First-principles data

compound	symmetry	system	expt.	method	average volume per atom [Å3/atom]
Lu2CS	R-3m	-	-	r²SCAN	17.4
orthorhombic Ba$_{6}$HfTi$_{3}$O$_{14}$	Amm2, orthorhombic	-	-	PBEsol	14.3
tetragonal Li$_{2}$MnCl$_{4}$	I-4, tetragonal	ferromagnetic alignment	-	r²SCAN	23.6
bixbyite indium sesquioxide	-	biaxial ε$_{∥}$ = -1.5%, (111) plane	unstrained In2O3 (Ia-3): volume 12.94 Å³/atom (diffraction)	PBEsol	12.9
TiAl3-type VPd$_{3}$	-	-	volume 14.34 Å³/atom (diffraction)	r²SCAN	14.5
VWS2Se2	#187	-	-	rVV10	19.6
monoclinic GeSbSe	C2/m, monoclinic	-	-	LDA	26.7
rhombohedral Hf$_{3}$VC$_{3}$N	R3m, rhombohedral	-	-	r²SCAN	11.4